Simulation summary

monoclinic IrCa$_2$Sr$_3$ (C2/c) by r2SCAN+rVV10 => resistivity–mean free path product along the worst axis 45.4 ×10⁻¹⁶ Ω m², transport spin polarization -4 %
monoclinic Hf$_3$Ba$_2$S$_8$ (C2/m) by r2SCAN+rVV10 => mean Bader atomic volume of barium 28.3 Å³, mean Bader atomic volume of hafnium 12.3 Å³, mean Bader atomic volume of sulfur 31.8 Å³
rhombohedral V$_4$Mn$_3$GdO$_{12}$ (R-3), Gd-155 Mossbauer data by r2SCAN => gadolinium isomer shift δ$_{IS}$ (rel. to source in SmPd$_3$ matrix) 0.69 mm/s, signed quadrupole coupling constant (QCC) of Gd -0.97 mm/s, electric field gradient V$_{zz}$ at Gd -2.20 ×10²¹ V/m², asymmetry parameter η of the Gd EFG tensor 0.00
monoclinic Li$_2$B$_{12}$H$_{12}$ (P2$_1$/c) by r2SCAN => non-SOC r2SCAN band gap 6.10 eV
monoclinic Al$_2$Pt$_4$Y$_3$ (C2/m) by r2SCAN => hyperbolic bandwidth 0.00 eV, absorptive part ε$_2$ of the interband dielectric function averaged from 800 to 2500 nm 38
La5V2O12 (C2) by r2SCAN+U => occupation n_2p per O atom 4.8, centroid of the occupied O 2p PDOS (E$_{VBM}$ = 0) -2.93 eV
cubic BiAgLi$_2$ (F-43m) by r2SCAN => mean atoms-in-molecules (AIM) charge on Li 0.88 e, mean atoms-in-molecules (AIM) charge on Ag -0.55 e, mean atoms-in-molecules (AIM) charge on Bi -1.20 e
cubic GaInCaSr (F-43m) by r2SCAN => occupation n_5s per In atom 1.6, DOS-weighted average of E − E$_F$ over occupied In 5s states -5.26 eV, occupation n_5p per In atom 2.7, DOS-weighted average of E − E$_F$ over occupied In 5p states -1.32 eV, occupation n_4s per Ga atom 1.7, DOS-weighted average of E − E$_F$ over occupied Ga 4s states -5.71 eV
monoclinic OsLaSr$_2$O$_6$ (P2$_1$/c) by r2SCAN => mean Bader atomic volume of strontium 16.9 Å³, mean Bader atomic volume of lanthanum 18.0 Å³, mean Bader atomic volume of osmium 10.8 Å³, mean Bader atomic volume of oxygen 14.2 Å³
BeIn2Po4 (I-4) by r2SCAN+rVV10 => nearest-neighbour bond length d(Be–Po) 2.56 Å, nearest-neighbour bond length d(In–Po) 2.90 Å
monoclinic IrP$_3$O$_9$ (Cc) by r2SCAN => elastic tensor component C$_{11}$ 125 GPa, elastic tensor component C$_{12}$ 52.8 GPa, elastic tensor component C$_{13}$ 35.4 GPa, elastic tensor component C$_{22}$ 118 GPa, elastic tensor component C$_{23}$ 48.4 GPa, elastic tensor component C$_{33}$ 87.1 GPa
CsCaTiF6 (C2/m) by r2SCAN+U => effective density of states in the valence band at 300 K 1.2e+21 cm^-3, VB1–VB2 splitting in the spin channel of the VBM 0.01 eV
hexagonal Fe$_6$TiGe$_6$ (P6/mmm) by r2SCAN => cell volume per atom 13.6 Å3/atom; vs lab value: volume = 13.37 Å³/atom (diffraction)
TbYO2(O2) (Cm) by r2SCAN (remark: 4f levels left out) => E$_{hull}$ 1 meV/atom, density 6.68 g/cm^3
orthorhombic Rb$_5$AgO$_5$C (Pmm2) by r2SCAN+rVV10 shifted to the HSE06 gap => refractive index in the long-wavelength limit 1.65, optical permittivity ε$_{opt}$ 2.72, real refractive index (589 nm) 1.70, Δn (long-wavelength limit) 0.119, 589 nm birefringence 0.144, photon energy at which the direct absorption coefficient reaches 1 μm⁻¹ 3.14 eV
monoclinic CrBF$_4$Cl (C2/m) by r2SCAN+U+rVV10 => effective mass of holes in the b direction 5.2 m_0
La2Rh2CuGe3 (Amm2) by r2SCAN => real part ε$_1$ of the complex permittivity for 633 nm light 1.3, imaginary part of the relative permittivity at 633 nm 16
C13H19NO6 (P21) by r2SCAN+rVV10 => mean atoms-in-molecules (AIM) charge on C 0.53 e, mean atoms-in-molecules (AIM) charge on H 0.08 e, mean atoms-in-molecules (AIM) charge on O -1.20 e, mean atoms-in-molecules (AIM) charge on N -1.26 e
monoclinic KAuI$_4$O$_{12}$ (C2) by r2SCAN => bulk elastic modulus 22 GPa
tetragonal C$_{17}$H$_{16}$N$_2$ (I4$_1$) by r2SCAN+rVV10 => cell volume per atom 10.0 Å3/atom
tetragonal Ni$_{14}$VMg (P4/mmm) by r2SCAN => formation energy -0.05 eV per atom
Cu3Au3Ga2 (R32) by r2SCAN => absorptive part ε$_2$ of the interband dielectric function averaged from 800 to 2500 nm 35
orthorhombic Ni$_2$Mn (Pnma) by r2SCAN => saturation magnetization 1.70 T, spin polarisation P(E$_F$) -54 %
tetragonal Pt$_3$MgSr$_2$Sb$_4$ (P-4m2) by r2SCAN => volume-normalised absorption cross-section of a small spherical particle in water over 400–700 nm 18 μm²/μm³, volume-normalised absorption cross-section of a small spherical particle in water over 700–1350 nm 9.9 μm²/μm³
tetragonal Sr$_2$NF (I4$_1$/amd) by r2SCAN => basal-plane hole effective mass 0.73 m_0, hole effective mass along the c axis 12 m_0
tetragonal Pd$_{12}$MgSc$_3$ (P4/mmm) by r2SCAN => bare conduction-electron plasma energy E$_p$ 4.46 eV, lowest of the three principal unscreened plasma energies 3.88 eV, lowest plasmon frequency 8.92 eV, absorptance averaged over the solar spectrum in the opaque limit 43 %, visible light transmittance of a 10 nm film 12 %, hyperbolic bandwidth 0.00 eV
trigonal CeLi$_2$Cs$_3$Br$_8$ (P-3m1) by r2SCAN+U shifted to the HSE06 gap => photon energy at which the direct absorption coefficient reaches 1 μm⁻¹ 5.16 eV, calculated blueshift of the absorption onset from the bandgap 1.03 eV, photon energy at which the direct absorption coefficient reaches 10 μm⁻¹ 6.53 eV, optical absorption coefficient for vertical transitions at a wavelength of 589 nm 0.00 per μm, theoretical maximum power conversion efficiency of a 0.5 μm thick solar cell from direct absorption 0.0 %
monoclinic Ga$_5$CuS$_8$ (C2) by r2SCAN => electric field gradient V$_{zz}$ at Cu 0.81 ×10²¹ V/m², asymmetry parameter η of the Cu EFG tensor 0.70, Cu quadrupolar coupling magnitude 4.32 MHz, highest NQR transition frequency for Cu 2.33 MHz
hexagonal AgCaSb (P-62m) by r2SCAN => volume-normalised absorption cross-section of a small spherical particle in water over 400–700 nm 8.2 μm²/μm³, volume-normalised absorption cross-section of a small spherical particle in water over 700–1350 nm 1.2 μm²/μm³
orthorhombic Ga$_6$HfSc$_5$ (Immm) by r2SCAN => cell volume per atom 18.5 Å3/atom
tetragonal Pt$_3$Fe$_2$W (P4/mmm) by r2SCAN => normalized volume derivative of the magnetic moment, (V/M)(dM/dV) 0.42, K 240 GPa
PuBrF (P4/nmm) by r2SCAN+U => unsigned on-site spin magnetic moment (Pu, w/ SOC) 5.10 μ_B